First-principles data

formula & symmetry & case & functional & volume per atom [Å³ per atom] & expt. \\
\hline
inverse spinel magnesium orthotitanate & Imma & - & r2SCAN & 10.7 & - \\
TaTi2MoCo2 & Fmm2 & - & HSE06 & 14.3 & - \\
η-AuSn4 & Ccce & - & HSE12+SOC & 25.1 & AuSn4 (Aea2): volume = 24.84 Å³/atom (diffraction) \\
SrHgCu2As2 & P-3m1 & - & BEEF-vdW & 21.3 & - \\
double perovskite NaLa2TaO6 & - & -1.6% biaxial strain in the (010) plane & r2SCAN & 13.6 & - \\
In2GaN3 & P3m1 & - & r2SCAN & 14.2 & - \\
CuSnBi & P6_3mc & - & HISS & 24.9 & - \\
Ir4NiSi2 & R-3m & - & PET-OMAD-S (machine-learned potential) & 13.4 & - \\